DFT results

| formula | symmetry | system | functional | remark | top zone-centre optical mode [cm^-1] | observed |
|---|---|---|---|---|---|---|
| AcGaF₆ | R3̄m | at 8 GPa | DFT (r2SCAN) | without LO-TO splitting | 629 | - |
| Si2S3O | C2 | +3% biaxial strain in the (010) plane | DFT (r2SCAN) | without LO-TO splitting | 945 | - |
| MgSnN₂ | I4̄2d | - | DFT (r2SCAN) | without LO-TO splitting | 655 | - |
| YHf₂N₃ | P3̄m1 | +2% uniaxial strain along [0001], other dimensions held | DFT-PBEsol | without LO-TO splitting | 516 | - |
| Mg4RhAg | P4/mmm | at 4.5 GPa | DFT (r2SCAN) | without LO-TO splitting | 363 | - |
| V₃S₂ | I4/mmm | at 3 GPa | rVV10 | without LO-TO splitting | 398 | - |
| NbW₃ | P4/mmm | - | DFT-PBEsol | without LO-TO splitting | 263 | - |
| MoAs₂ | C2/m | +6.75% shear strain between [001] and [010] | DFT (r2SCAN) | without LO-TO splitting | 306 | - |
| In2Ga4PBi5 | P3m1 | - | DFT (r2SCAN) | without LO-TO splitting | 320 | - |
| N | C222₁ | at 2 GPa | HSE06+D3 | without LO-TO splitting | 2564 | N2 (Pa-3) at ambient pressure: highest zone-centre phonon 2328 cm⁻¹ (Raman) |
| Nb2WVC4 | P3m1 | - | DFT-PBEsol | without LO-TO splitting | 716 | - |
| hexagonal close-packed Ti | - | +3% shear strain between [11-20] and [1-100] | MEAM (force field) | without LO-TO splitting | 257 | - |
| B1 HfC | - | - | DFT-PBEsol | without LO-TO splitting | 453 | - |
| Rb₂CrCl₄ | I4/mmm | - | DFT (r2SCAN) | without LO-TO splitting | 270 | - |
| TaPt₅ | C2/m | +1.5% biaxial strain in the (001) plane | MACE-MPA-0 (machine-learned potential) | without LO-TO splitting | 160 | - |
| CdHg₃Zn₄Te₈ | P3m1 | - | DFT (r2SCAN) | without LO-TO splitting | 192 | - |